DFT results

Formula; Symmetry; System; Functional; Remark; Computed bandgap energy [eV]; expt.
YCoIn2; Cmcm; -; GGA-PBEsol; -; 0.00; -
MnCN2; P-6m2; on the lattice of FeCN2; r²SCAN; -; 0.85; unstrained MnCN2 (R-3m): band gap = 3.4 eV (powder, 295 K, N K-edge X-ray emission and absorption)
Ti3Nb3Ir2; Pmm2; -; LAK; -; 0.00; -
3R-NbS2; -; +2.25% shear strain between [11-20] and [1-100]; LDA; -; 0.00; unstrained NbS2 (phase not stated): band gap = 0 eV (a metal, no gap)
Hg2Zn3SSe4; R3m; -; rVV10; -; 0.00; -
SrMg2S3; P-3m1; -; OFR2; -; 2.63; -
Au2InSn; I-4m2; on the lattice of Au2PdSn; HSE; -; 0.00; -
CdHgSTe; Cm; +2.4% shear strain between [010] and [001]; HSE; -; 0.64; -
ScZnAsO; P4/nmm; -; HSE; -; 1.15; -
Y2ScMg; P4mm; -; HSEsol; -; 0.00; -
CdHgZn2Se4; Cm; +1% uniaxial strain along [100]; HSE; -; 1.26; -
Sr2Mn2OTe2F2; I4/mmm; on the lattice of Sr2Mn2OSe2F2; GGA-PBEsol; -; 0.00; -
ordered In0.5Al0.5; C2/m; -; HSE; doubtful: it relaxed to a cell whose proportions differ from the given one's by over 8%; 0.00; -
ZnTe; P6422; +2.4% biaxial strain in the (11-20) plane; LDA; -; 0.46; unstrained ZnTe (cubic, F-43m): band gap = 2.26 eV (300 K)
Pd2ZnAl; Fm-3m; -; HSE; -; 0.00; -
BiSe; Fm-3m; -; HSE; -; 0.00; -
Ba4PBiO; I4mm; +0.75% shear strain between [100] and [001]; HSE; -; 1.12; -
Ni3Ga; I4/mmm; -; r2SCAN+rVV10; -; 0.00; Ni3Ga (Cu3Au type, Pm-3m): band gap = 0 eV (a metal, no gap)
GeCu2O4; C2/c; -; HSE; -; 3.20; -
CsK3RbF5; Cm; -; LDA; -; 5.49; -
CrPb2; P6222; -; GGA-PBEsol; not the ground state; 0.00; -
D019 Ni3Sn; -; +0.8% biaxial strain in the (10-10) plane; WC; -; 0.00; unstrained Ni3Sn (P63/mmc): band gap = 0 eV (a metal, no gap)
SnSi2; I41/amd; -; r²SCAN; -; 0.24; -
CaMg3Se4; Cm; -3.6% uniaxial strain along [010], other dimensions held; HSE; -; 3.58; -